Simulation summary

PET-OMat-S (machine-learned potential) run on HfTa2N3 (P-3m1) finished: incompressibility = 288 GPa
DFT (PBEsol) run on Pt8Ga2Te (P4/mmm) finished: formation enthalpy = -0.3 eV per atom
DFT (LDA) run on Ag6GaSn (Pmm2) finished: theoretical energy band gap = 0.0 eV
DFT (PBEsol) run on ScBN2 (P3m1) finished: mass density = 3.492 g/cm³, mean nearest-neighbour (NN) spacing = 1.686 Å, cell length a = 3.043 Å, cell parameter along the c axis = 4.969 Å, Sc-site bond length averaged over the 4 nearest neighbours = 2.004 Å
r²SCAN+SOC run on InAlC (F-43m) finished: density of states at the Fermi level = 0.269 states/eV per atom
DFT (PBEsol) run on Fe2GeSi (P-6m2), +3% (0001) biaxial strain, out-of-plane dimension fixed finished: mean nearest-neighbour (NN) spacing = 2.407 Å, shortest Ge–neighbor distance in the first coordination shell = 2.431 Å, maximum distance from Ge to its first-shell neighbors = 2.507 Å
DFT (PBEsol) run on Sn3SSeTe (P3m1), on the lattice of Pb3SSeTe finished: mean nearest-neighbour (NN) spacing = 2.948 Å, Sn-site bond length averaged over the 6 nearest neighbours = 3.082 Å
DFT (PBE) run on Mo4CoNi (R-3m), at 6 GPa finished: theoretical energy band gap = 0.0 eV
DFT (PBE) run on InGaAlN3 (Cm), uniaxially strained by +2.4% along [100] finished: theoretical lowest direct band-gap energy E_dir = 1.104 eV
SCAN run on Sr2TiSnO6 (P4/mmm) (remark: doubtful) finished: harmonic mean of the directional hole effective masses = 1.119 m0
DFT (r2SCAN) run on wurtzite InSb, +2% (0001) biaxial strain, out-of-plane dimension fixed finished: direction-averaged in-plane stress σ_ip (positive for tension) = 1.901 GPa
DFT (PBE) run on WReO6 (P4/mmm) finished: density of electronic states g(E) within roughly 0.2 eV on either side of the Fermi level = 0.173 states/eV per atom
DFT (PBEsol) run on one-dimensional long-period superstructure PdCu3 (P4/mmm), at 4.5 GPa finished: ΔV/V = -2.365 %
DFT (PBEsol) run on Mg3CdHgSSe4 (Pm), ε_biax = +1.2% in the (001) plane finished: conduction-band effective mass = 0.10 m0
DFT (LDA) run on Ge4S3Se5 (C2), ε_biax = -2% in the (001) plane finished: theoretical lowest direct band-gap energy E_dir = 1.622 eV
DFT (PBEsol) run on GeSc2Se2Te2, isolated sheet, strained -1% along both in-plane axes (remark: doubtful) finished: WF = 5.1 eV
DFT (r2SCAN) run on HfSi2 (Fddd), on the lattice of TiSi2 finished: density of electronic states g(E) within roughly 0.2 eV on either side of the Fermi level = 0.260 states/eV per atom
PET-OMAD-S (machine-learned potential) run on In2PAs (Pm), ordered Pm structure with 44% unlike-atom pairs finished: atomic volume = 27 A^3/atom
DFT (PBEsol) run on BaCoOSe (Cmcm) finished: atomic volume = 20 A^3/atom
PBE+D3(BJ) run on MoWP2Br2 (P-6m2) finished: atomic volume = 18 A^3/atom
r²SCAN+rVV10 run on NbHfS3Te (P3m1), at 0.5 GPa finished: density of electronic states g(E) within roughly 0.2 eV on either side of the Fermi level = 0.541 states/eV per atom
rSCAN run on HfNbRu2Mo4 (P4/mmm) finished: density of electronic states g(E) within roughly 0.2 eV on either side of the Fermi level = 1.029 states/eV per atom
WC run on rutile NiF2 (P42/mnm) (remark: not the ground state) finished: magnetization M = 0.7 μB per atom
DFT (PBE) run on Ba2ZrTiO6 (P4mm), -3.6% biaxial strain in the (001) plane finished: strain perpendicular to the (001) plane = 8.543 %
DFT (PBE) run on wurtzite AlAs, +3% (0001) biaxial strain, out-of-plane dimension fixed finished: mean nearest-neighbour (NN) spacing = 2.515 Å, shortest As–neighbor distance in the first coordination shell = 2.515 Å, maximum distance from As to its first-shell neighbors = 2.537 Å
DFT (LDA) run on GeSiN2O (P21), ε_biax = -0.75% in the (010) plane finished: theoretical energy band gap = 3.8 eV
PW91 run on CoCl2, isolated sheet, ε = +1.5% along the shortest lattice translation, zero transverse strain finished: valence band maximum below the vacuum level = 6.3 eV
DFT (PBEsol) run on TaCrH (Amm2) finished: atomic volume = 10 A^3/atom
hybrid DFT (HSE06) run on YbMg2Bi2 (P-3m1), +2.4% biaxial strain in the (0001) plane, other dimensions held (remark: 4f levels left out) finished: theoretical lowest direct band-gap energy E_dir = 0.588 eV [measured: unstrained YbMg2Bi2 (P-3m1): band gap 0.3 eV (powder, thermal gap from Arrhenius fit of intrinsic resistivity)]
DFT (PBEsol) run on MnHg (Pm-3m), cell parameters taken from MnPd finished: theoretical energy band gap = 0.0 eV
DFT (LDA) run on tetragonal PbTiO3 (P4mm) finished: theoretical energy band gap = 1.9 eV
DFT (PBEsol) run on cubic Cs2AgBiBr6 finished: cell length a = 11.20 Å, mass density = 5.024 g/cm³, mean nearest-neighbour (NN) spacing = 3.006 Å [measured: a = 11.25 Å (cubic double perovskite, single crystal, 298 K)]